Calculated properties

crystal  symmetry  system  functional  remark  result  measured
ScAlO3 (scandium orthoaluminate)  C2/m, No. 12  -2.25% biaxial strain in the (001) plane, other dimensions held  DFT (PBE)  -  hole conductivity effective mass (directional harmonic mean) 2.066 m₀; strain energy E_s 15.43 meV atom⁻¹; ⟨σ_∥⟩ (tension positive) -10.56 GPa  -
WGeSi  Cm, No. 8  +3% uniaxial strain along [010], other dimensions held  AM05  -  DOS within ~0.2 eV of E_F 0.153 states/eV per atom  -
Mo6NiS8  R-3, No. 148  -  DFT (LDA)  -  maximum site-projected spin moment 0.149 Bohr magnetons  -
Hg2BeSTe2  Imm2  -  DFT (PBEsol)  -  volume per atom 26.8 A^3/atom  -
rock-salt tin monocarbide  -  -  rev-vdW-DF2  -  D_calc 7.916 g/cm³; mean nearest-neighbour (NN) spacing 2.393 angstrom; unit-cell parameter a 4.787 angstrom; closest interatomic contact involving tin 2.393 angstrom  -
GaTe  -  sheet, +1.5% uniaxial strain along a shortest lattice vector, other dimensions held  DFT (PBEsol)  -  IP 5.33 eV  -
PbSO4 (plumbous sulfate)  Pmn2_1, No. 31  -  SevenNet-l3i5 (machine-learned potential)  -  compression modulus 28 GPa  PbSO4 (Pnma): bulk modulus = 59 GPa (synchrotron X-ray diffraction in a diamond anvil cell)
Pb2SSe  R-3m, No. 166  -0.5% uniaxial strain along [1-100]  DFT (LDA)  -  volume per atom 26.1 A^3/atom  -
TiTa2NbO8  Pmmm, No. 47  -  PET-OMat-S (machine-learned potential)  without LO-TO splitting  top zone-centre optical mode 725 1/cm  -
Ti4Al2CN  P-3m1, No. 164  +2.25% biaxial strain in the (0001) plane  PET-OMat-S (machine-learned potential)  -  strain energy E_s 12.75 meV atom⁻¹; ⟨σ_∥⟩ (tension positive) 6.477 GPa  -
In4PAs3  R3m, No. 160  +4.5% biaxial strain in the (0001) plane, other dimensions held  PET-OMat-S (machine-learned potential)  -  strain energy E_s 39.65 meV atom⁻¹; ⟨σ_∥⟩ (tension positive) 4.393 GPa  -
HfO2 (hafnium(IV) oxide)  P4_2/nmc, No. 137  +3% uniaxial strain along [001]  DFT (PBEsol)  doubtful  static k value 102.8  unstrained HfO2 (phase not stated): static permittivity = 25 (bulk value)
TaMoW2  Pmmm, No. 47  on the lattice of TaNbW2  LDA (VWN)  -  DOS within ~0.2 eV of E_F 0.424 states/eV per atom; ⟨v_F⟩ 7.330 10⁵ m/s  -
Cd3P2 (tricadmium diphosphide)  Pn-3m, No. 224  -  rSCAN  doubtful  DOS within ~0.2 eV of E_F 0.053 states/eV per atom  -
InAlPAs  R3m, No. 160  on the lattice of InAlPSb  DFT (PBEsol)  -  mean nearest-neighbour (NN) spacing 2.573 angstrom; avg. NN distance at the As site (4 neighbors) 2.625 angstrom  -
BiSbSe3  R3m, No. 160  -  DFT (r2SCAN)  -  calculated minimum direct energy gap 0.150 eV  -
HgZnTe2  P3m1, No. 156  -  PBE+D3  doubtful: the gap is so narrow that the bands may be crossed or inverted  calculated minimum direct energy gap 0.134 eV  -
CrTaSe4  -  sheet  HSEsol  -  net magnetization 0.48 μB per atom  -
alpha-titanium  P6_3/mmc, No. 194  -  GFN1-xTB (tight binding)  without LO-TO splitting  top zone-centre optical mode 303 1/cm  -
defect chalcopyrite HgAl2Se4  -  -1.5% biaxial strain in the (110) plane  DFT (PBEsol)  -  strain energy E_s 2.768 meV atom⁻¹; ⟨σ_∥⟩ (tension positive) -1.157 GPa  -
CrSBr  -  sheet, +2.4% uniaxial strain in its plane, at right angles to a shortest lattice vector  DFT (PBE)  -  net magnetization 1.00 μB per atom  -
HfTiO4  P-3m1  -  DFT (PBE)  -  D_calc 2.933 g/cm³; mean nearest-neighbour (NN) spacing 1.866 angstrom; unit-cell parameter a 6.121 angstrom; unit cell dimension c 10.13 angstrom; avg. NN distance at the Ti site (4 neighbors) 1.835 angstrom  HfTiO4 (Pbcn): density = 7.21 g/cm³
CdMnSSe  Cm, No. 8  -1.5% biaxial strain in the (001) plane  optB88-vdW  -  net magnetization 1.25 μB per atom  -
Ga3AlP2As2  Pm  -  DFT (PBE)  -  volume per atom 22.2 A^3/atom  -
alpha-cristobalite silicon(IV) oxide  P4_12_12, No. 92  -1.5% uniaxial strain along [001], other dimensions held  DFT (PBE)  -  mean nearest-neighbour (NN) spacing 1.625 angstrom; minimum distance from Si to its nearest neighbors 1.625 angstrom; maximum distance from Si to its first-shell neighbors 1.625 angstrom  -
PtNi3Ge2Si2  P4mm, No. 99  -3% biaxial strain in the (001) plane, other dimensions held  SevenNet-l3i5 (machine-learned potential)  -  strain energy E_s 21.56 meV atom⁻¹; ⟨σ_∥⟩ (tension positive) -9.162 GPa  -
Mn6ZnSnC2  P4/mmm, No. 123  +3.6% uniaxial strain along [100]  DFT (PBEsol)  -  volume per atom 11.4 A^3/atom  -
MnFePtNi  Pmm2  -1% biaxial strain in the (001) plane  DFT (PBE)  -  net magnetization 0.00 μB per atom  -
K2TaBiO6  Amm2  -  rVV10  doubtful  DOS within ~0.2 eV of E_F 0.139 states/eV per atom  -
NaRbAu2  Fm-3m, No. 225  -  rev-vdW-DF2  -  DOS within ~0.2 eV of E_F 0.078 states/eV per atom; elastic modulus C11 28.76 GPa; elastic modulus C12 15.45 GPa; elastic modulus C44 -5.06 GPa  -
B20 RuGe  P213  +2% biaxial strain in the (111) plane, other dimensions held  mBJ  doubtful: the gap is so narrow that the bands may be crossed or inverted  calculated minimum direct energy gap 0.217 eV  unstrained RuGe (B20 cubic, P213): band gap = 0.15 eV (ceramic, electrical resistivity)
BaSrTi2O6 (BST 50/50)  P4/mmm, No. 123  -  DFT (PBE)  -  unit-cell parameter a 3.988 angstrom; unit cell dimension c 7.972 angstrom; D_calc 5.456 g/cm³; mean nearest-neighbour (NN) spacing 2.146 angstrom; minimum distance from O to its nearest neighbors 1.951 angstrom; maximum distance from O to its first-shell neighbors 2.035 angstrom  -